Computed values

When hexagonal-diamond germanium in #194 (+0.8% [11-20] uniaxial strain) is calculated with Tersoff (force field), the cell volume per atom is 22.7 A^3/atom. Measurements on unstrained Ge (Fd-3m) find a volume of 22.64 Å³/atom (298 K, diffraction).